Computed values

| Crystal | Symmetry | Case | experimental value | Theory | Remark | Result |
|---|---|---|---|---|---|---|
| Cu₂MnSiS₃Se | Cm, #8 | 7.5 GPa | - | rSCAN | - | magnetization M 0.62 μB/atom |
| orthorhombic tridymite (SiO₂) | C222₁, #20 | +1% uniaxial strain parallel to [100] | unstrained SiO2 (C2221): volume = 15.08 Å³/atom (diffraction) | DFT (PBEsol) | - | mean atomic volume 15.6 Å³ per atom |
| ZnGa₂SnN₄ | Pm, #6 | - | - | HSE06 hybrid DFT | - | average electron effective mass 0.16 m_e |
| Rh₅Ni₂ | I4/mmm, #139 | 4 GPa | - | DFT (PBEsol) | - | mean density of states in a window of roughly ±0.2 eV centred on E_F 1.544 states/eV per atom; spin polarization P close to the Fermi level -6.65 %; maximum local spin moment 0.186 μB |
| ordered Ti₀.₇₅Hf₀.₂₅C | Cmmm, #65 | (001)-plane biaxial strain: -3%, cell clamped out of plane | - | PET-OMat-S (machine-learned potential) | - | total energy per atom referenced to zero strain 37.54 meV/atom; average in-plane stress (tensile positive) -19.86 GPa |
| C₅H₃Br₂N | Fmm2, #42 | - | - | DFT-LDA | - | m_h* (harmonic average over directions) 1.047 m_e |
| pyrite PtN₂ | - | +1.6% isotropic strain within the (001) plane | - | PET-MAD-S 1.6 (machine-learned potential) | - | mean atomic volume 9.6 Å³ per atom |
| Zr₂CrWTa₄C₈ | P1̄, #2 | -3% isotropic strain within the (001) plane | - | r2SCAN meta-GGA | - | mean density of states in a window of roughly ±0.4 eV centred on E_F 0.273 states/eV per atom; spin polarization P close to the Fermi level -4.06 %; maximum local spin moment 2.226 μB; total energy per atom referenced to zero strain 42.65 meV/atom; average in-plane stress (tensile positive) -21.04 GPa |
| NbCu₇ | Fm3̄m, #225 | +1.6% isotropic strain within the (001) plane | - | DFT (PBEsol) | - | average nearest-neighbor distance 2.595 Å; minimum distance from Cu to its nearest neighbors 2.595 Å; maximum distance from Cu to its first-shell neighbors 2.641 Å |
| AgH2OCl | Pmma | -1% biaxial strain in the (001) plane | - | DFT (PBEsol) | - | average electron effective mass 0.35 m_e |
| Sc4As2Se3 | C2/m | +3% uniaxial strain along [010] | - | HSE06 hybrid DFT | - | mean atomic volume 23.5 Å³ per atom |
| CsRbLi2Te2 | P4mm | - | - | r2SCAN meta-GGA | - | formation enthalpy -1.25 eV atom⁻¹ |
| In2Al5As4P3 | R3m | - | - | r2SCAN meta-GGA | - | average electron effective mass 0.35 m_e |
| AgGa₅ | I4/mcm, #140 | - | - | r2SCAN meta-GGA | - | wavenumber of the lowest-lying optical phonon at the Brillouin zone centre (negative if imaginary) 17.42 cm-1 |
| Pd₂PtHg₂O₈ | C2/m, #12 | - | - | AM05 | doubtful: it includes the strain energy of another functional's geometry | formation enthalpy -0.38 eV atom⁻¹ |
| FeAu₂In | Pmmm, #47 | -1.5% uniaxial strain parallel to [100] | - | DFT (PBEsol) | - | a 3.932 Å; b 4.080 Å; unit cell dimension c 4.119 Å; calculated density 14.19 g/cc; average nearest-neighbor distance 2.833 Å; minimum distance from Au to its nearest neighbors 2.833 Å |
| InTaO₄ | Cmcm, #63 | - | - | DFT (PBEsol) | - | theoretical minimum vertical band gap 3.288 eV |
| Cd7S5Se2 | C2/m | - | - | r2SCAN meta-GGA | - | mean atomic volume 21.1 Å³ per atom |
| Ru₂Ir₉Co | P4/mmm, #123 | - | - | DFT-LDA | doubtful | maximum local spin moment 0.054 μB |
| NaTlO | Pmmn, #59 | - | - | DFT (PBEsol) | - | theoretical minimum vertical band gap 1.318 eV |
| AuAgSn₄ | Imma, #74 | - | - | r2SCAN meta-GGA | - | mean atomic volume 25.4 Å³ per atom |
| ZrCuGe | I4/mmm, #139 | - | - | PET-OMat-S (machine-learned potential) | - | B_0 126 GPa |
| CsRbMgCrH₆ | P3m1, #156 | ↑↓↑↓ spin stacking of (101̄1) planes | - | HSEsol | doubtful: it includes the strain energy of another functional's geometry | total energy with respect to the ferromagnetically initialized calculation -4.24 meV per Cr atom |
| Cd2SnHg3Te6 | Cm | - | - | WC | - | mean density of states in a window of roughly ±0.4 eV centred on E_F 0.350 states/eV per atom |
| TiAl2 | Cmmm | - | - | vdW-DF2 | - | mean density of states in a window of roughly ±0.2 eV centred on E_F 0.470 states/eV per atom |
| Cu₂Mn₂TeO₆ | C2/m, #12 | - | - | r2SCAN meta-GGA | not the ground state; doubtful | maximum local spin moment 3.473 μB |
| pyrochlore Bi₂Sn₂O₇ | - | -1% isotropic strain within the (110) plane | - | PET-OMAD-S (machine-learned potential) | - | total energy per atom referenced to zero strain 2.303 meV/atom; average in-plane stress (tensile positive) -2.729 GPa |
| CrCu₇ | Fm3̄m, #225 | - | - | HSE06 hybrid DFT | - | magnetization M 0.55 μB/atom |
| ZnAl2SiN4 | Pm | - | - | rev-vdW-DF2 | - | theoretical band-gap energy 2.60 eV |
| LaBi₂O₄Cl | P4/mmm, #123 | +1% isotropic strain within the (001) plane | - | r2SCAN meta-GGA | - | ε_zz (z normal to the (001) plane) -0.678 % |
| AuNiF6 | P-3 | - | - | DFT (PBEsol) | - | mean density of states in a window of roughly ±0.4 eV centred on E_F 0.415 states/eV per atom; spin polarization P close to the Fermi level -24.29 %; maximum local spin moment 1.265 μB; energy relative to the ordered R3̄ structure -6.617 meV/atom |
| Fe₆GaGe | P4/mmm, #123 | -1.5% isotropic strain within the (001) plane | - | rSCAN | - | magnetization M 1.83 μB/atom |